At the DFT-PBEsol level, KTaS3 (R3m) shows a volume per atom of 23 Å³ per atom.
At the WC level, Hf2NiCu (Amm2) (+1.6% biaxial strain in the (010) plane) shows a volume per atom of 16 Å³ per atom.
According to r²SCAN+rVV10, ordered BaSn0.5Ge0.5F4 (P4mm) has a volume per atom of 16 Å³ per atom.
According to r²SCAN+D3(BJ), NbBr5 (niobium pentabromide) (I4/m) has a volume per atom of 31 Å³ per atom. Measurements on NbBr5 (P-1) find a volume of 30.28 Å³/atom (215 K, diffraction).
According to PET-OMat-S (machine-learned potential), Pt4Ni4Pd3Si5 (Pm) has a volume per atom of 14 Å³ per atom.
According to PET-OMat-S (machine-learned potential), Ni3Cd3Se4 (Pm) has a volume per atom of 22 Å³ per atom.
According to GFN1-xTB (tight binding), Al3P2As (P3m1) has a volume per atom of 21 Å³ per atom.
According to DFT-PBEsol, rock-salt TiC (Fm-3m) (-0.75% biaxial strain in the (001) plane) has a volume per atom of 10 Å³ per atom. In the lab, unstrained TiC (Fm-3m) shows a volume of 10.13 Å³/atom (diffraction).
According to PET-OMAD-S (machine-learned potential), ordered InP0.6As0.4 (Cm) (-1.2% uniaxial strain parallel to [010]) has a volume per atom of 26 Å³ per atom.
At the PET-OMAD-S (machine-learned potential) level, ordered TaWGe1.5Si2.5 (Pm) (+3.6% uniaxial strain parallel to [001]) shows a volume per atom of 15 Å³ per atom.
According to DFT (LDA), dyscrasite (Ag3Sb) (Pmm2) has a volume per atom of 18 Å³ per atom. Experiment gives it a volume of 18.93 Å³/atom (diffraction).
At the MACE-MPA-0 (machine-learned potential) level, Ta5NbC6 (P-6) (under 6 GPa pressure) shows a volume per atom of 12 Å³ per atom.
According to DFT-PBE, V5Pd9P7 (Amm2) has a volume per atom of 14 Å³ per atom.
At the DFT-PBE level, ordered W0.5Mo0.5N (Pnnm) (+0.8% isotropic strain within the (001) plane) shows a volume per atom of 10 Å³ per atom.
According to PET-MAD-S 1.6 (machine-learned potential), InGa2Sb3 (P3m1) (under 1.5 GPa pressure) has a volume per atom of 30 Å³ per atom.
According to DFT (r2SCAN), SrSc2SnO6 (R32) has a volume per atom of 13 Å³ per atom.
At the MACE-MPA-0 (machine-learned potential) level, AgIn3 (I4/mmm) shows a volume per atom of 24 Å³ per atom.
According to DFT-PBE, α-quartz germania (P3121) has a volume per atom of 14 Å³ per atom. In experiments on it, the volume is 13.54 Å³/atom (298 K, diffraction).
At the DFT-PBE level, PbCdS2 (P3m1) (under 0.5 GPa pressure) shows a volume per atom of 30 Å³ per atom.
According to DFT-PBE, FeCoNi (P3m1) (+1.5% isotropic strain within the (0001) plane) has a volume per atom of 11 Å³ per atom.
At the PET-OMat-S (machine-learned potential) level, GeSi2N4 (R3m) shows a volume per atom of 9 Å³ per atom.
At the DFT (LDA) level, ZnSnO2 (P4mm) shows a volume per atom of 16 Å³ per atom.
According to DFT (LDA), hexagonal diamond silicon (P63/mmc) has a volume per atom of 20 Å³ per atom. Experiment gives Si (Fd-3m) a volume of 20.02 Å³/atom (298 K, diffraction).
According to DFT-PBE, ordered Ta0.5Nb0.5P (P-6m2) has a volume per atom of 16 Å³ per atom.
At the PET-OMat-S (machine-learned potential) level, Fe3GaC (Pm-3m) shows a volume per atom of 10 Å³ per atom.
According to DFT-PBEsol, NbMnCoAl (F-43m) has a volume per atom of 13 Å³ per atom.
According to DFT (LDA), B2 TiRu (Pm-3m) (under 1.5 GPa pressure) has a volume per atom of 14 Å³ per atom. In experiments on TiRu (Pm-3m) at ambient pressure, the volume is 14.47 Å³/atom (diffraction).
At the DFT-PBEsol level, Sn4O7Te (Pmm2) shows a volume per atom of 15 Å³ per atom.
At the DFT-PBE level, WC-type molybdenum phosphide shows a volume per atom of 15 Å³ per atom. Measurements on it find a volume of 14.35 Å³/atom (diffraction).
At the PBE+D3(BJ) level, AlB5N6 (P-62m) shows a volume per atom of 10 Å³ per atom.
At the Stillinger-Weber (force field) level, ordered Cd0.5Hg0.5S (P3m1) (+2% uniaxial strain parallel to [0001]) shows a volume per atom of 25 Å³ per atom.
At the DFT (LDA) level, ordered HgS0.5Te0.5 (R3m) shows a volume per atom of 29 Å³ per atom.